[MACE-MPA-0 (machine-learned potential)] rhombohedral B7P4Sb3 (R3m) (remark: without LO-TO splitting): highest optical phonon frequency at Γ = 575 cm-1
[HSE] tetragonal BaCaMnO4 (I4mm), [001] axis strained uniaxially by +1%: theoretical E_gap = 2.16 eV
[r2SCAN+D3(BJ)] orthorhombic C6H15Cl3CuN2O (Pna21): mean atomic volume = 9.5 Å³ per atom [measured: volume = 9.76 Å³/atom (93 K, diffraction)]
[PET-OMAD-S (machine-learned potential)] ScIn2Al2As5 (R3m) (remark: without LO-TO splitting): highest optical phonon frequency at Γ = 356 cm-1
[PBEsol+DMFT] triclinic TaVPt2Se8 (P-1): max. long-lived d moment (PM state) = 2.003 μ_B, largest instantaneous d-shell moment m_inst = 2.447 μ_B
[PET-OMAD-S (machine-learned potential)] tetragonal HfZr2Li3 (I4/mmm): formation energy = 0.37 eV/atom
[TPSSh] Mo2O2ICl7 (P1), -0.75% biaxial strain in the (100) plane: theoretical minimum direct energy gap = 1.174 eV
[GFN1-xTB (tight binding)] anti-CdI2-type Ti2O (P-3m1), [1-100] axis strained uniaxially by -3%: theoretical E_gap = 0.00 eV
[r2SCANh] triclinic C8H26Al2N4 (P-1), +2% (001) biaxial strain: theoretical minimum direct energy gap = 4.965 eV
[HSE] monoclinic Lu2SSe2 (C2): mean atomic volume = 26.7 Å³ per atom
[GGA-PBEsol] tetragonal WPdNi2Ge2 (P4mm), under +3.38% shear between [110] and [001]: density of electronic states g(E) within roughly 0.2 eV on either side of the Fermi level = 0.771 states/eV per atom, total energy per atom referenced to zero strain = 2.448 meV per atom, shear stress σs = 1.728 GPa
[r²SCAN] monoclinic Nb4Pd4Si3Ge (Pm), [010] axis strained uniaxially by -1.2%: density of electronic states g(E) within roughly 0.4 eV on either side of the Fermi level = 0.529 states/eV per atom, total energy per atom referenced to zero strain = 0.877 meV per atom, uniaxial stress (tension positive) = -1.598 GPa
[r²SCAN] Cu5HF4 (R-3m): theoretical E_gap = 0.00 eV
[AK13] monoclinic Mg2Sb2O7 (C2/m) (remark: doubtful): hole effective mass mh* harmonically averaged over directions = 5.786 m0
[MACE-MPA-0 (machine-learned potential)] cubic PbO (Fm-3m): isotropic aggregate VP = 3.680 km/s, isotropic aggregate VS = 1.794 km/s, Debye characteristic temperature from elastic data = 227.5 K
[rVV10] triclinic C8H10N14O4 (P-1), (001) plane strained biaxially by +2%, remaining dimensions unchanged: theoretical E_gap = 1.86 eV
[Hartree-Fock] rhombohedral Mn3WO6 (R-3), [11-20] axis strained uniaxially by -0.5% (remark: not the ground state): maximum site-projected spin moment = 4.729 μ_B [measured: unstrained Mn3WO6 (Ni3TeO6-type, R3): ordered moment = 4.2 μB (for Mn, 5 K, neutron powder diffraction)]
[optB86b-vdW] FeNi2Ga (Fm-3m), spins tetrahedral: density of electronic states g(E) within roughly 0.4 eV on either side of the Fermi level = 1.065 states/eV per atom, maximum site-projected spin moment = 2.690 μ_B, relative energy ΔE (FM start = 0) = 87.74 meV per Fe atom
[HSE12s] NiPtBi3 (P21/m), +0.75% uniaxial strain along [001]: theoretical E_gap = 0.00 eV
[r2SCAN+D3(BJ)] tetragonal CSe2 (P42/mnm), under +2.25% shear between [110] and [001] (remark: doubtful): hole effective mass mh* harmonically averaged over directions = 1.190 m0
[r²SCAN] Sc3Ga2Al3P8 (Cmm2), -1.6% biaxial strain in the (001) plane: a-axis lattice constant = 7.787 Å, b-axis lattice constant = 7.790 Å, unit-cell edge length c = 11.68 Å, ρ = 2.826 g/cm³, mean distance to the closest neighbouring atom = 2.402 Å, minimum first-shell distance around Al = 2.361 Å
[MS-PBEl] tetragonal VNi2Al (P4/mmm), (001) plane strained biaxially by +2%, remaining dimensions unchanged: density of electronic states g(E) within roughly 0.2 eV on either side of the Fermi level = 0.958 states/eV per atom, average band velocity magnitude at EF = 3.119 10⁵ m/s, total energy per atom referenced to zero strain = 11.45 meV per atom, ⟨σ∥⟩ (tension positive) = 7.015 GPa
[PET-OMat-S (machine-learned potential)] Fe3Ni (Immm): mean atomic volume = 11.5 Å³ per atom
[rev-vdW-DF2] KHCl2 (P21/m), on the lattice of TlHCl2: mean distance to the closest neighbouring atom = 1.933 Å, average nearest-neighbor distance at the 9-coordinate K site = 3.219 Å
[HISS] tetragonal Cr5B3 (I4/mcm): theoretical E_gap = 0.00 eV [measured: band gap = 0 eV (metallic, no gap)]
[MACE-MPA-0 (machine-learned potential)] tetragonal MgCo2Pb (P4/mmm): mean atomic volume = 15.4 Å³ per atom
[GGA-PBEsol] Hf4ZrSe10, 2D sheet, in-plane strain: +1.5%, biaxial: IP = 5.62 eV
[r²SCAN] Y2Zn2Pb (P4/mbm): bulk modulus = 68 GPa
[MACE-MPA-0 (machine-learned potential)] rhombohedral Lu2VNiO6 (R-3): lowest optical-branch frequency at the BZ center (negative for an imaginary mode) = 114.5 cm-1
[LDA] orthorhombic Zr2Ti2Hg (Cmmm): density of electronic states g(E) within roughly 0.2 eV on either side of the Fermi level = 1.238 states/eV per atom
[SevenNet-l3i5 (machine-learned potential)] trigonal LaIrNbO6 (P-31c): elastic modulus C11 = 174.8 GPa, elastic modulus C12 = 129.2 GPa, elastic modulus C13 = 112.3 GPa, elastic modulus C33 = 168.0 GPa, elastic modulus C44 = 4.57 GPa
[r²SCAN] PtNi2Cu3 (Amm2): a-axis lattice constant = 4.198 Å, b-axis lattice constant = 2.605 Å, unit-cell edge length c = 13.06 Å, ρ = 11.70 g/cm³, mean distance to the closest neighbouring atom = 2.479 Å, minimum first-shell distance around Pt = 2.581 Å